We ran TM on gurimite (barium orthovanadate) and found that its calculated smallest direct gap is 4.010 eV. Experiment gives it an optical gap of 3.57 eV (powder, diffuse reflectance edge).